First-principles data

compound  symmetry  system  functional  E_vac − E_VBM [eV]  measured
α-quartz SiO2  P3221  (0001) surface, 7.3 Å film  GGA-PBE  8.49  SiO2 (amorphous): ionisation energy = 9.4 eV
Al6 As2 P3 Sb1  C2, no. 5  (100) surface plane, 12.0 Å film  LAK  5.58  -
indium aluminum nitride (InAl3N4)  P3m1, no. 156  (11-20) surface plane, 4.8 Å film  DFT-LDA  5.49  -
GeSi2C2Sn  P3m1  (11-20) surface, 3.5 Å film  GGA-PBEsol  4.70  -
bcc Hg  -  (001) surface plane, 9.4 Å film  r²SCAN+D3(BJ)  5.19  -
copper chloride (CuCl)  P4_2/ncm, no. 138  sheet, 2 layers  DFT-LDA  6.10  -
chalcopyrite BeSiN2  -  (110) surface plane, 5.8 Å film  HSE  7.14  -
Ag1 P1 S3  C2/m, no. 12  (110) surface plane, 17.0 Å film  PBE+D3  5.74  -
Cl1 Cs1 I1 Rb1  R3m, no. 160  (11-20) surface plane, 10.2 Å film  HSE  5.87  -
rutile TiO2  P4_2/mnm, no. 136  (110) surface plane, 9.7 Å film  DFT-LDA  7.73  ionisation energy = 8.2 eV ((110) face)
Al1 As2 In2 Sb1  P3m1, no. 156  (11-20) surface plane, 4.3 Å film  HSE  5.53  -
calcium magnesium sulfide (CaMgS2)  R-3m, no. 166  (10-10) surface plane, 4.5 Å film  GGA-PBE  5.07  -